Computed values

When CaMgSi (space group P4/nmm, no. 129) is calculated with r2SCAN with independent particles and G0W0's gap, at long wavelengths, the independent-particle birefringence Δn in the long-wavelength limit is 0.147 and the n(0) (IPA) is 3.79.
We ran r2SCAN with independent particles and HSE06's gap, at long wavelengths on Sn3O4 (space group P21/c, no. 14) and found that its independent-particle birefringence Δn in the long-wavelength limit is 0.091 and its n(0) (IPA) is 2.26.
When delafossite CuScO2 (space group R-3m, no. 166) is calculated with r2SCAN with independent particles and HSE06's gap, at long wavelengths, the independent-particle birefringence Δn in the long-wavelength limit is 0.158 and the n(0) (IPA) is 2.19.
When ScSBr (space group P42/mmc) is calculated with r2SCAN with independent particles and HSE06's gap, at long wavelengths, the independent-particle birefringence Δn in the long-wavelength limit is 0.113 and the n(0) (IPA) is 2.29.
When W4P4Se5S6 (space group P3) is calculated with r2SCAN+rVV10 with independent particles and HSE06's gap, at long wavelengths, the independent-particle birefringence Δn in the long-wavelength limit is 0.324 and the n(0) (IPA) is 2.87.
When RbSnBr3 (space group R3c, no. 161) is calculated with r2SCAN+rVV10 with independent particles and HSE06's gap, at long wavelengths, the independent-particle birefringence Δn in the long-wavelength limit is 0.086 and the n(0) (IPA) is 2.08.
We ran r2SCAN+D4 with independent particles and r2SCAN+D4's gap, at long wavelengths on ZnSbAs (space group Pna21, no. 33) and found that its independent-particle birefringence Δn in the long-wavelength limit is 0.018 and its n(0) (IPA) is 3.48.
We ran r2SCAN+rVV10 with independent particles and r2SCAN+rVV10's gap, at long wavelengths on Cs2InBiH2 (space group Imm2) and found that its independent-particle birefringence Δn in the long-wavelength limit is 0.611 and its n(0) (IPA) is 2.64.
We ran r2SCAN with independent particles and HSE06's gap, at long wavelengths on CsF3 (space group Pa-3) and found that its independent-particle birefringence Δn in the long-wavelength limit is 0.000 and its n(0) (IPA) is 1.61.
When CdCl2 (R-3m) is measured, the refractive index is 1.714 (at 589 nm, least principal value). When CdCl2 (space group R-3m, no. 166) is calculated with r2SCAN+rVV10 with independent particles and HSE06's gap, at long wavelengths, the independent-particle birefringence Δn in the long-wavelength limit is 0.040 and the n(0) (IPA) is 1.85.
When CdAs2O6 (space group P-31m) is calculated with r2SCAN with independent particles and HSE06's gap, at long wavelengths, the independent-particle birefringence Δn in the long-wavelength limit is 0.050 and the n(0) (IPA) is 1.90.
We ran r2SCAN+rVV10 with independent particles and HSE06's gap, at long wavelengths on Rb2ZnO2 (space group I4/mmm, no. 139) and found that its independent-particle birefringence Δn in the long-wavelength limit is 0.180 and its n(0) (IPA) is 1.70.
We ran r2SCAN+rVV10 with independent particles and HSE06's gap, at long wavelengths on Cs2AgI5 (space group Pm, no. 6) and found that its independent-particle birefringence Δn in the long-wavelength limit is 1.255 and its n(0) (IPA) is 2.39.
When KZnP (space group P63/mmc, no. 194) is calculated with r2SCAN+rVV10 with independent particles and HSE06's gap, at long wavelengths, the independent-particle birefringence Δn in the long-wavelength limit is 0.622 and the n(0) (IPA) is 2.60.
When In2ZrBr6 (space group I4/m, no. 87) is calculated with r2SCAN+rVV10 with independent particles and HSE06's gap, at long wavelengths, the independent-particle birefringence Δn in the long-wavelength limit is 0.016 and the n(0) (IPA) is 2.24.
As measured, CdP2 (P43212) has a refractive index of 3.281 (single crystal, at 632.8 nm, along c, 293 K). We ran r2SCAN+rVV10 with independent particles and HSE06's gap, at long wavelengths on orthorhombic CdP2 and found that its independent-particle birefringence Δn in the long-wavelength limit is 0.075 and its n(0) (IPA) is 2.90.
When La2TiO3S2 (space group Cm, no. 8) is calculated with r2SCAN with independent particles and G0W0's gap, at long wavelengths, the independent-particle birefringence Δn in the long-wavelength limit is 0.113 and the n(0) (IPA) is 2.23.
Measurements on BaTiO3 (P63/mmc) find a refractive index of 2.2 (hexagonal, mean index). Measurements on BaTiO3 (tetragonal, P4mm) find a size of the birefringence of 0.055 (single crystal, at 589 nm, 298 K). We ran r2SCAN with independent particles and HSE06's gap, at long wavelengths on h-BaTiO3 and found that its independent-particle birefringence Δn in the long-wavelength limit is 0.027 and its n(0) (IPA) is 2.22.
When K2PoI6 (space group Fm-3m) is calculated with r2SCAN+rVV10 with independent particles and r2SCAN+rVV10's gap, at long wavelengths, the independent-particle birefringence Δn in the long-wavelength limit is 0.000 and the n(0) (IPA) is 2.48.
When KSnAs (space group P63mc, no. 186) is calculated with r2SCAN+rVV10 with independent particles and r2SCAN+rVV10's gap, at long wavelengths, the independent-particle birefringence Δn in the long-wavelength limit is 0.427 and the n(0) (IPA) is 3.10.
When chalcopyrite-type ZnSnP2 is calculated with r2SCAN with independent particles and r2SCAN's gap, at long wavelengths, the independent-particle birefringence Δn in the long-wavelength limit is 0.024 and the n(0) (IPA) is 3.29.
In experiments on AlSb (F-43m), the refractive index is 3.2 (298 K). When AlSb (space group F-43m) is calculated with r2SCAN+rVV10 with independent particles and HSE06's gap, at long wavelengths, the independent-particle birefringence Δn in the long-wavelength limit is 0.000 and the n(0) (IPA) is 3.16.
We ran r2SCAN with independent particles and HSE06's gap, at long wavelengths on ScTa2O2N3 (space group Cmcm) and found that its independent-particle birefringence Δn in the long-wavelength limit is 0.429 and its n(0) (IPA) is 2.54.
We ran r2SCAN with independent particles and HSE06's gap, at long wavelengths on MgTi5Sb2O16 (space group Cmmm) and found that its independent-particle birefringence Δn in the long-wavelength limit is 0.190 and its n(0) (IPA) is 2.23.
When Rb2Hg3Sn2F12 (space group C2/m) is calculated with r2SCAN+rVV10 with independent particles and HSE06's gap, at long wavelengths, the independent-particle birefringence Δn in the long-wavelength limit is 0.368 and the n(0) (IPA) is 1.76.
When MgIn2SnP4 (space group Pmn21, no. 31) is calculated with r2SCAN+rVV10 with independent particles and r2SCAN+rVV10's gap, at long wavelengths, the independent-particle birefringence Δn in the long-wavelength limit is 0.042 and the n(0) (IPA) is 3.01.
When Y6NiI10 (space group P-1) is calculated with r2SCAN+rVV10 with independent particles and HSE06's gap, at long wavelengths, the independent-particle birefringence Δn in the long-wavelength limit is 0.126.
When Nb2Sb3O8(BO3) (space group P-1, no. 2) is calculated with r2SCAN with independent particles and HSE06's gap, at long wavelengths, the independent-particle birefringence Δn in the long-wavelength limit is 0.050 and the n(0) (IPA) is 2.19.
We ran r2SCAN+rVV10 with independent particles and HSE06's gap, at long wavelengths on P8S3 (space group R3, no. 146) and found that its independent-particle birefringence Δn in the long-wavelength limit is 0.054 and its n(0) (IPA) is 2.49.
We ran r2SCAN with independent particles and G0W0's gap, at long wavelengths on Ra2TiSnO6 (space group Fm-3m, no. 225) and found that its independent-particle birefringence Δn in the long-wavelength limit is 0.000 and its n(0) (IPA) is 2.12.
We ran r2SCAN+rVV10 with independent particles and G0W0's gap, at long wavelengths on Mg3SnBr6Cl2 (space group P-3m1, no. 164) and found that its independent-particle birefringence Δn in the long-wavelength limit is 0.053 and its n(0) (IPA) is 1.88.
When srilankite ZrTi2O6 is calculated with r2SCAN with independent particles and HSE06's gap, at long wavelengths, the independent-particle birefringence Δn in the long-wavelength limit is 0.148 and the n(0) (IPA) is 2.29.